First-principles data

When K2N3Br in P4/mbm is calculated with HSE06, the calculated Eg^dir is 4.999 eV.
We ran HSE06 on Cu2CdGeSTe3 in No. 8 and found that its calculated Eg^dir is 0.838 eV and its mh* (harmonic average over directions) is 0.226 m0.
We ran PBEsol on Sc2ZnSnO6 in No. 146 (under uniaxial strain of +1% in the [0001] direction) and found that its calculated Eg^dir is 3.054 eV.
We ran r2SCANh+SOC on Ra2LuBiO6 in No. 12 (in the Ra2LaBiO6 lattice) and found that its calculated Eg^dir is 2.189 eV.
We ran GW (G0W0 from HSE06) on IrPS in No. 198 (under uniaxial strain of +3.6% in the [001] direction) and found that its calculated Eg^dir is 3.228 eV.
We ran HSE06 on MgWS4 in No. 13 (-4.5% (100) biaxial strain) and found that its calculated Eg^dir is 0.629 eV, its strain energy Es is 31.17 meV per atom and its mean biaxial stress (tension positive) is -5.522 GPa.
When Rb2ZnSnTe4 in No. 121 is calculated with PBE0, the calculated Eg^dir is 2.597 eV, the Voigt–Reuss–Hill shear modulus is 9.66 GPa, the aggregate Young's modulus Y (VRH) is 24.20 GPa, the elastic tensor component C11 is 27.60 GPa, the elastic tensor component C12 is 10.03 GPa and the elastic tensor component C13 is 6.17 GPa.
When ZnCdSSe in No. 8 is calculated with r2SCAN+D3(BJ)-ATM, the calculated Eg^dir is 1.620 eV. Experimentally, Cd0.5Zn0.5S0.5Se0.5 (wurtzite, P63mc) has a band gap of 2.43 eV (film, 300 K, optical transmission).
When GaBNP in P3m1 (-3.6% biaxial strain in the (0001) plane) is calculated with GW (G0W0 from PBE), the calculated Eg^dir is 1.476 eV.
When AgHg2GaTe4 in No. 121 (-2.4% (001) biaxial strain) is calculated with HSE06, the calculated Eg^dir is 0.528 eV, the strain energy Es is 5.758 meV per atom and the mean biaxial stress (tension positive) is -1.166 GPa.
When KTlO2 in No. 166 is calculated with HSE06, the calculated Eg^dir is 2.224 eV.
We ran r2SCAN+SOC on In4AsPSb2 in No. 8 (shear strain of +3.6% between the [010] and [100] directions) (remark: doubtful: the gap is so narrow that the bands may be crossed or inverted) and found that its calculated Eg^dir is 0.052 eV.
We ran HSE06+D3(BJ) on Sr3Bi2Se6 in No. 166 and found that its calculated Eg^dir is 1.279 eV.
When MgPb2SnTe4 in No. 12 (under 3 GPa pressure) is calculated with PBEsol, the calculated Eg^dir is 0.478 eV.
When Al4P2AsSb in R3m (at 8 GPa) is calculated with AK13, the calculated Eg^dir is 1.749 eV.
We ran HSE06 on Rb4Pt2S2TeSe in Cm and found that its calculated Eg^dir is 2.530 eV and its mh* (harmonic average over directions) is 0.953 m0.
When InGa2B2P5 in R3m (at 1.5 GPa) is calculated with HISS, the calculated Eg^dir is 1.508 eV.
We ran PBEsol on Ba5Te3SSe in No. 8 and found that its calculated Eg^dir is 1.783 eV.
When Mg2CuGaSe4 in No. 121 (under uniaxial strain of +2.4% in the [110] direction) is calculated with HISS+SOC, the calculated Eg^dir is 2.561 eV.
When MgBeGe2P4 in No. 82 is calculated with SCAN0, the calculated Eg^dir is 2.810 eV.
When MgBe2ZnS4 in No. 111 (-1% (001) biaxial strain) is calculated with evGW0@r2SCAN, the calculated Eg^dir is 4.838 eV.
When Cu2SiS3 in Imm2 (-2.25% biaxial strain in the (010) plane, other dimensions held) is calculated with HSE06, the calculated Eg^dir is 1.363 eV, the strain energy Es is 11.16 meV per atom and the mean biaxial stress (tension positive) is -4.698 GPa. Experimentally, unstrained Cu2SiS3 (Cc) has a band gap of 2.56 eV (powder).
When BaSr2CaTe4 in No. 10 (ε_biax = +1% in the (100) plane, all other strains zero) is calculated with HSE06, the calculated Eg^dir is 2.413 eV.
We ran HSE06 on ZnIn4Sb4S in No. 160 and found that its calculated Eg^dir is 0.287 eV.